First-principles data

Compound & Space group & Theory & Remark & Atomic volume [Å3/atom] & measured \\
\hline
Co$_4$PtNi & #25 & EAM (force field) & - & 11.6 & - \\
Rb4K4Ag4As3P & Cm & PET-OMAD-S+D3(BJ) (machine-learned potential) & - & 27.7 & - \\
CdBe2S3 & Cc & DFT (PBEsol) & - & 17.1 & - \\
Ca3Mg4 & I4/mmm & DFT (PBEsol) & - & 29.4 & - \\
Re6Fe6AlGa3 & Fmm2 & DFT (PBEsol) & - & 13.1 & - \\
CaPbHgO$_2$Cl$_2$ & #8 & hybrid DFT (HSE06) & - & 21.1 & - \\
MgTiIrAl & F-43m & DFT (PBEsol) & - & 14.8 & - \\
LiNbO3-type ZnSnO$_3$ & #161 & SevenNet-0 (machine-learned potential) & - & 11.7 & - \\
V$_3$Si$_5$Ge & #5 & DFT (r2SCAN) & - & 12.8 & - \\
YScPd$_4$Sn$_2$ & #166 & DFT (PBEsol) & - & 18.0 & - \\
Mg$_4$ScRh$_5$ & #123 & SevenNet-0 (machine-learned potential) & - & 15.7 & - \\
monoclinic ordered Sb2Se0.5S0.5Te2 & Pm & vdW-DF3-opt2 & - & 30.7 & - \\
Ti$_3$CuAl$_2$ & #10 & r2SCAN+D3(BJ)-ATM & - & 15.2 & - \\
Heusler MnPd$_2$Sn & - & DFT (r2SCAN) & - & 16.3 & volume = 16.25 Å³/atom (diffraction) \\
Rb$_2$InBiCl$_6$ & #146 & PET-MAD-S 1.6 (machine-learned potential) & - & 35.0 & - \\
TiV$_3$In$_2$ & #38 & DFT (PBEsol) & - & 16.1 & - \\
Nb4Pd8TlInGa2 & Fmmm & PET-MAD-S 1.6 (machine-learned potential) & - & 16.4 & - \\
ZrTiPd2 & P4/mmm & DFT (r2SCAN) & - & 17.0 & - \\
La$_4$Sn$_2$O & #139 & r2SCAN+D3(BJ)-ATM & - & 29.6 & - \\
Cd2GeSiP4 & I-4 & DFT (r2SCAN) & - & 21.8 & - \\
VAu$_5$ & #10 & hybrid DFT (HSE06) & - & 17.4 & - \\
Au$_5$Cu$_4$Ga$_2$ & #12 & DFT (PBEsol) & - & 14.7 & - \\
Zr5NbC6 & C2/m & DFT (r2SCAN) & - & 12.7 & - \\
WRh & P-1 & MACE-MPA-0 (machine-learned potential) & - & 14.9 & - \\
TiAl$_2$ & #141 & DFT (r2SCAN) & - & 15.7 & TiAl2 (Cmmm): volume = 16.09 Å³/atom (diffraction) \\
TaNb$_3$Ni$_8$Cu$_4$ & #42 & PET-OMat-S (machine-learned potential) & - & 12.7 & - \\
Fe7Ga3 & C2/m & DFT (PBEsol) & - & 11.7 & - \\
K$_2$OsBr$_6$ & #12 & PET-OMat-S (machine-learned potential) & - & 32.9 & K2OsBr6 (Fm-3m): volume = 30.35 Å³/atom (diffraction) \\
SrZnO$_2$ & #166 & rigid-ion Morse (force field) & doubtful: it relaxed to a cell whose proportions differ from the given one's by over 8% & 19.7 & SrZnO2 (Pnma): volume = 13.90 Å³/atom (diffraction) \\
Hg4PoTe3 & Pm-3m & DFT (PBEsol) & - & 27.6 & - \\
ZrTa$_3$Si$_4$C$_8$ & #1 & DFT (r2SCAN) & - & 12.0 & - \\
V$_2$Al$_2$B & #38 & DFT (PBEsol) & - & 13.2 & - \\